DFT results

formula & symmetry & system & method & calculated VBM–CBM gap [eV] & lab value \\
\hline
LiLaSe2 & R-3m, rhombohedral & - & sX-LDA & 1.83 & - \\
SrAu2GeS2Se2 & P21212, orthorhombic & - & HSE06 & 2.04 & - \\
RuPd3 & Pm-3m & - & TM & 0.00 & - \\
Y2Ni2Zn & Immm, orthorhombic & +1.5% [100]/[010] shear strain & SCAN+rVV10 & 0.00 & - \\
MgZnC & P-43m, cubic & - & r2SCAN0 & 2.62 & - \\
AuAgPd2In2 & P3m1, trigonal & biaxially strained by +3% in the (0001) plane, cell otherwise fixed & PBEsol & 0.00 & - \\
Sc2HfN3 & P-3m1, trigonal & - & r2SCAN & 0.00 & - \\
Cd2Hg2SSe3 & P3m1, trigonal & - & WC & 0.00 & - \\
Sn2H2Cl4 & P21/c, monoclinic & - & B3PW91 & 4.70 & - \\
NaBaTiBiO6 & F-43m, cubic & under biaxial strain of -1% in the (001) plane & GW (G0W0@PBE) & 2.58 & - \\
Hf3Ge2 & P4/mbm, tetragonal & under 10 GPa pressure & HSE06 & 0.00 & Hf3Ge2 (P4/mbm) at ambient pressure: band gap = 0 eV (metallic, no gap) \\
Y6ScInN8 & P2/m, monoclinic & +1.6% axial strain along [100] at fixed cross-section & GW (G0W0@PBEsol) & 1.13 & - \\
HfO3 & Cmcm & - & HSE06+D3(BJ) & 5.21 & - \\
orthorhombic CsPbBr3 & - & - & r2SCAN & 3.25 & - \\
FeMnCo2Ni8 & P-31m, trigonal & - & HISS & 0.00 & - \\
Hf3PtSe8 & P-3m1 & -4.5% biaxial strain in the (0001) plane & LDA & 0.00 & - \\